Calculated properties

Mn₂CoSn (space group #216) (uniaxial [111] strain of +2.4%, laterally clamped) was studied in WC, where its density of electronic states g(E) within roughly 0.2 eV on either side of the Fermi level equals 1.268 states/eV per atom, its avg. Fermi velocity v_F equals 2.167 10⁵ m/s, its spin polarization near the Fermi level equals -57.98 % and its largest atomic spin magnetic moment equals 3.215 μ_B.
D022 niobium trialuminide was studied in LDA, where its density of electronic states g(E) within roughly 0.2 eV on either side of the Fermi level equals 0.160 states/eV per atom and its avg. Fermi velocity v_F equals 2.960 10⁵ m/s.
Within AM05, WMoPt2Al4 (space group Pmmm) is found to have a density of electronic states g(E) within roughly 0.2 eV on either side of the Fermi level of 0.704 states/eV per atom.
PdNi2Sn4 (space group R-3m) was studied in TASK, where its density of electronic states g(E) within roughly 0.2 eV on either side of the Fermi level equals 0.310 states/eV per atom.
Pb₂ZnSnSe₄ (space group #10) was studied in PBEsol, where its density of electronic states g(E) within roughly 0.2 eV on either side of the Fermi level equals 0.099 states/eV per atom, its G_VRH equals 23.34 GPa, its Young's modulus (Voigt–Reuss–Hill average) equals 61.73 GPa, its Poisson's ratio (Hill) equals 0.322, its polycrystalline longitudinal sound velocity equals 3.438 km/s and its isotropic aggregate V_S equals 1.761 km/s.
Sb3AlN3P (space group P3m1) (on the lattice of In3AlN3P) was studied in AM05+SOC, where its density of electronic states g(E) within roughly 0.2 eV on either side of the Fermi level equals 0.347 states/eV per atom.
YRuGa (space group #187) was studied in r2SCAN+SOC, where its density of electronic states g(E) within roughly 0.2 eV on either side of the Fermi level equals 0.617 states/eV per atom and its avg. Fermi velocity v_F equals 5.042 10⁵ m/s.
Within rVV10, TaWS₃Te (space group #156) is found to have a density of electronic states g(E) within roughly 0.2 eV on either side of the Fermi level of 0.476 states/eV per atom.
Sc₆Al₂CN (space group #225) (uniaxial [111] strain of +2.4%, laterally clamped) was studied in r2SCAN, where its density of electronic states g(E) within roughly 0.2 eV on either side of the Fermi level equals 0.326 states/eV per atom, its energy relative to the unstrained structure equals 7.118 meV atom⁻¹ and its uniaxial stress σ (positive in tension) equals 5.258 GPa.
Within r2SCAN, PtAuAg₂ (space group #187) is found to have a density of electronic states g(E) within roughly 0.2 eV on either side of the Fermi level of 0.322 states/eV per atom, an avg. Fermi velocity v_F of 10.09 10⁵ m/s, a polarization-averaged intraband plasma energy of 7.430 eV, an unscreened plasma energy in the basal plane of 7.963 eV, an orientation-averaged ρλ product of 9.378 10⁻¹⁶ Ω m² and a ρλ figure of merit for basal-plane transport of 7.936 10⁻¹⁶ Ω m².
Within WC, SrMgPdGe2 (space group I-4m2) is found to have a density of electronic states g(E) within roughly 0.2 eV on either side of the Fermi level of 0.343 states/eV per atom.
Within r2SCAN+SOC, Mg₂YFe₂ (space group #139) is found to have a density of electronic states g(E) within roughly 0.2 eV on either side of the Fermi level of 0.573 states/eV per atom, a largest atomic spin magnetic moment of 2.521 μ_B and a largest orbital moment magnitude on any atom of 0.052 μ_B.
Measurements on HfN (Fm-3m) find a plasma energy of 7.3 eV (film, 295 K, Drude-Lorentz fit to published optical spectra). delta-hafnium nitride was studied in optB86b-vdW, where its density of electronic states g(E) within roughly 0.2 eV on either side of the Fermi level equals 0.305 states/eV per atom, its avg. Fermi velocity v_F equals 10.84 10⁵ m/s, its polarization-averaged intraband plasma energy equals 9.223 eV and its orientation-averaged ρλ product equals 6.522 10⁻¹⁶ Ω m².
Within HSE12s+SOC, Ta4Pt3 (space group P6/mmm) is found to have a density of electronic states g(E) within roughly 0.2 eV on either side of the Fermi level of 0.410 states/eV per atom.
Within SOGGA, Pd₄AuSn (space group #12) (uniaxial strain ∥ [001]: +1.5%) is found to have a density of electronic states g(E) within roughly 0.2 eV on either side of the Fermi level of 0.423 states/eV per atom, an energy relative to the unstrained structure of 1.390 meV atom⁻¹ and a uniaxial stress σ (positive in tension) of 1.770 GPa.
Sc₂SbSe (space group #123) (at the lattice parameters of Sc₂AsSe) was studied in HSE06, where its density of electronic states g(E) within roughly 0.2 eV on either side of the Fermi level equals 0.275 states/eV per atom and its avg. Fermi velocity v_F equals 8.533 10⁵ m/s.